Crystal; Symmetry; Case; Functional; Result; expt.
CsYMnCl6; P-31m, #162; -; DD-r2SCANH; maximum atom-resolved spin moment 4.641 μ_B; -
K2RuI6; Fm-3m, #225; -; MS2; maximum atom-resolved spin moment 1.330 μ_B; -
stannite-type CuMn2InSe4; I-42m, #121; -; MS-PBEl; maximum atom-resolved spin moment 4.344 μ_B; -
Zr2Ti2CrN5; Cm, #8; spins up-up-down; HSE06 hybrid DFT; maximum atom-resolved spin moment 2.350 μ_B; -
Sr4CrFeO6; C2/m, #12; +1.6% uniaxial strain along [001], other dimensions held; DFT (PBEsol); maximum atom-resolved spin moment 2.380 μ_B; -
BaFeSeO6; C2; spins parallel; LDA+U; maximum atom-resolved spin moment 3.281 μ_B; -
double perovskite Ba2LuRuO6; -; started as Fm-3m; rSCAN; maximum atom-resolved spin moment 2.025 μ_B; ordered moment 2.06 μB (for Ru, by neutron diffraction)
MnGa2SbO8; Cmmm, #65; at 10 GPa; HSE06 hybrid DFT; maximum atom-resolved spin moment 2.574 μ_B; -
CaNi3Sn4O12; Im-3, #204; -; PBE+U; maximum atom-resolved spin moment 1.790 μ_B; -
hexagonal caesium nickel fluoride; -; spins alternating (0001) planes; MGGAC; maximum atom-resolved spin moment 1.771 μ_B; CsNiF3 (P63/mmc): ordered moment 2.26 μB (for Ni, neutron diffraction)
LaSm3N4; Pm-3m, #221; -1.2% uniaxial strain along [110]; HISS; maximum atom-resolved spin moment 4.951 μ_B; -
RbCrVCl6; P-31c; +1% biaxial strain in the (0001) plane; r2SCAN meta-GGA; "maximum atom-resolved spin moment 3.122 μ_B; E_strain 0.846 meV atom⁻¹; average in-plane stress (tensile positive) 0.542 GPa"; -
neptunium(III) bromide; P63/m, #176; +2.4% biaxial strain in the (0001) plane; r2SCAN-L; "maximum atom-resolved spin moment 3.956 μ_B; E_strain 2.172 meV atom⁻¹; average in-plane stress (tensile positive) 0.651 GPa"; -
MgCrF5; C2/c; spins up-up-down-down; r2SCANh; "maximum atom-resolved spin moment 2.851 μ_B; energy relative to the ferromagnetically initialized state 0.376 meV per Cr atom"; -
Rb2CsRuF6; Fm-3m, #225; -; HSE06 hybrid DFT; maximum atom-resolved spin moment 0.872 μ_B; -
CrMn3Te8; R-3m, #166; -; HSE06 hybrid DFT; maximum atom-resolved spin moment 3.837 μ_B; -